Calculated properties

[vdW-DF2] 1T-NbTe2 (P-3m1, no. 164) (remark: without LO-TO splitting): highest Γ-point phonon frequency = 223 1/cm [experimental value: NbTe2 (monoclinic distorted 1T, C2/m): highest zone-centre phonon = 254.1 cm⁻¹ (Raman spectroscopy)]
[MACE-MPA-0 (machine-learned potential)] HfTiMnIr (P4mm, no. 99) (remark: without LO-TO splitting): highest Γ-point phonon frequency = 278 1/cm
[DFT (PBEsol)] RhCuTe4 (P2/m, no. 10), at 8 GPa (remark: without LO-TO splitting): highest Γ-point phonon frequency = 226 1/cm
[HSE06 hybrid DFT] PbCd3S4 (Cm) (remark: without LO-TO splitting): highest Γ-point phonon frequency = 308 1/cm
[DFT (PBEsol)] Be2SSe (P-4m2, no. 115), at 3 GPa (remark: without LO-TO splitting): highest Γ-point phonon frequency = 654 1/cm
[DFT (PBEsol)] Ba2PCl (R-3m, no. 166) (remark: without LO-TO splitting): highest Γ-point phonon frequency = 222 1/cm
[r2SCAN meta-GGA] La2NiP2 (I4/mmm, no. 139) (remark: without LO-TO splitting): highest Γ-point phonon frequency = 414 1/cm
[PET-OMat-S (machine-learned potential)] Mo2Rh3Ni (P-6m2, no. 187) (remark: without LO-TO splitting): highest Γ-point phonon frequency = 248 1/cm
[DFT (PBEsol)] Rh4Fe (I4/m, no. 87) (remark: not the ground state; without LO-TO splitting): highest Γ-point phonon frequency = 235 1/cm
[r2SCAN meta-GGA] Y2TeH4 (R-3m, no. 166), on the lattice of La2TeH4 (remark: without LO-TO splitting): highest Γ-point phonon frequency = 922 1/cm
[r2SCAN+D3(BJ)-ATM] CaO, -1.6% biaxial strain in the (111) plane (remark: without LO-TO splitting): highest Γ-point phonon frequency = 309 1/cm [experimental value: unstrained CaO (Fm-3m): highest zone-centre phonon = 295 cm⁻¹ (infrared dielectric response)]
[DFT (PBEsol)] CaZnBr2 (R-3m, no. 166), on the lattice of CaHgBr2 (remark: without LO-TO splitting): highest Γ-point phonon frequency = 233 1/cm